compound	space group	case	method	remark	result	experiment
ordered Sc0.5Al0.5N	R-3m, No. 166	-	DFT (LDA)	-	harmonic mean of the directional hole effective masses 0.488 m0	-
Co6MnO8	R-3m, No. 166	-	PBE+U	-	volume 10 Å³ per atom	-
MoFe	Cmmm	-	DFT-PBE	-	net spin moment 0.0 μ_B/atom	-
Sr2PbHfO6	Pmm2, No. 25	-	DFT-PBE	-	computed bandgap 0.7 eV	-
RuH3	R-3c, No. 167	-	WC	-	density of states within about 0.2 eV of the Fermi energy 0.540 states/eV per atom; highest spin magnetic moment among all atomic sites 0.001 μ_B	-
CO2	Ima2, No. 46	+2% biaxial strain in the (010) plane, other dimensions held	PBE+D3(BJ)	-	energy relative to the unstrained structure 9.455 meV per atom; mean in-plane stress (negative in compression) 7.913 GPa	-
ordered BaSi1.5Ge0.5	Imm2, No. 44	-	DFT-PBEsol	-	a-axis length 4.560 Å; unit-cell edge length b 4.715 Å; cell parameter along the c axis 14.20 Å; crystallographic density D_x 4.693 g/cm³; average nearest-neighbor distance 2.682 Å; d_min(Si–first shell) 2.335 Å	-
ordered Mg0.25Hg0.25Zn0.5S	P3m1, No. 156	P3m1 order with 10% unlike pairs	DFT-PBE	-	volume 22 Å³ per atom	-
ordered Hg0.5Mg0.5Se	P63mc, No. 186	-	PBE0	-	computed bandgap 1.8 eV	-
GePbC2	P-6m2, No. 187	-	DFT (LDA)	-	effective mass of electrons 0.16 m0	-
zinc-blende InP	-	+2.4% uniaxial strain along [001], other dimensions held	Vashishta (force field)	-	energy relative to the unstrained structure 4.514 meV per atom; longitudinal stress in uniaxial tension (+) or compression (−) 2.298 GPa	-
B20 RuSi	-	-	LAK	-	computed bandgap 0.4 eV	band gap = 0.31 eV (activated resistivity)
hexagonal InGaO3	P63/mmc, No. 194	at 3 GPa	HSE06@PBE	-	computed direct band gap 3.541 eV	InGaO3 (β-Ga2O3 type, C2/m) at ambient pressure: band gap = 3.3 eV (approximate)
Ta2Nb2MoC5	R-3m, No. 166	+2% biaxial strain in the (0001) plane	DFT-PBE	-	out-of-plane strain ε_⊥ for the (0001) orientation -1.508 %	-
CrMnP2S6	C2, No. 5	-	hybrid DFT (HSE06)	-	computed bandgap 0.0 eV	-
Cu2PbPAs	P4mm, No. 99	at 2 GPa	DFT-PBE	-	density of states within about 0.2 eV of the Fermi energy 0.353 states/eV per atom	-
Y4InN5	R-3m	-	DFT-PBE	-	computed bandgap 0.7 eV	-
ordered SnZr0.5Ti0.5O3	Amm2, No. 38	-1.5% biaxial strain in the (001) plane	DFT (r2SCAN)	-	volume 14 Å³ per atom	-
HfGeTi2Se8	Pmm2, No. 25	-	rVV10	-	enthalpy of formation -0.8 eV per atom	-
Nb2W2Se5Te3	P3m1	+1% biaxial strain in the (0001) plane	DFT-PBEsol	-	computed bandgap 0.0 eV	-
monoclinic WO3	P21/c	+2% biaxial strain in the (001) plane	HSE06@PBE	-	computed direct band gap 2.873 eV	unstrained WO3 (P21/c): smallest direct gap = 3.5 eV (direct optical gap, photoelectrochemical)
LiMnO2	Fddd	-2.25% biaxial strain in the (001) plane	DFT-PBEsol	-	harmonic mean of the directional hole effective masses 1.963 m0; highest spin magnetic moment among all atomic sites 3.402 μ_B; energy relative to the unstrained structure 8.924 meV per atom; mean in-plane stress (negative in compression) -7.100 GPa	unstrained LiMnO2 (Pmmn): ordered moment = 3.69 μB (for Mn, 11 K, neutron powder diffraction)
CaMnBi2	P4/nmm, No. 129	-2% biaxial strain in the (110) plane	DFT-PBEsol	-	net spin moment 0.0 μ_B/atom	-
CoF3	R-3c, No. 167	-	DFT-PBE	-	density of states within about 0.4 eV of the Fermi energy 0.893 states/eV per atom; spin polarization around the Fermi energy -55.70 %; highest spin magnetic moment among all atomic sites 2.321 μ_B	ordered moment = 4.4 μB (rhombohedral VF3 type, for Co, neutron diffraction)
LaPdAl3	I4mm	-	rev-vdW-DF2	-	volume 20 Å³ per atom	-
ordered Sn0.125Ge0.125Si0.75	Amm2, No. 38	-	PET-MAD-S 1.6 (machine-learned potential)	-	volume 22 Å³ per atom	-
wurtzite ZnSe	P63mc	-	DFT (LDA)	without LO-TO splitting	ω_max(Γ) 222 cm^-1	ZnSe (zinc blende, F-43m): highest zone-centre phonon = 205 cm⁻¹ (powder, 300 K, Raman scattering)
ordered Zr0.5Ti0.5S2	P4/nbm, No. 125	started as Pban	r2SCAN+rVV10	-	computed direct band gap 0.541 eV	-
GeSi5	C2/m, No. 12	+3.6% biaxial strain in the (100) plane	GFN1-xTB (tight binding)	-	energy relative to the unstrained structure 23.61 meV per atom; mean in-plane stress (negative in compression) 4.426 GPa	-
Ag2S	Fm-3m	-	PET-OMat-S (machine-learned potential)	-	energy relative to the Cmcm phase 77.02 meV per atom	-
MoSn2	I4/mmm	-	MACE-MPA-0 (machine-learned potential)	-	compression modulus 100 GPa	-
ordered In0.6Ga0.4Sb0.8As0.2	R3m, No. 160	-	DFT-PBE	-	density of states within about 0.2 eV of the Fermi energy 0.075 states/eV per atom	-